C10H10Cl4MnN2 (C2/c): theory against experiment

### Volume
| source | value | notes |
|---|---|---|
| r2SCAN+rVV10 | 11.13 Å³/atom | calculated |
| expt. | 11.41 Å³/atom | 173 K, diffraction |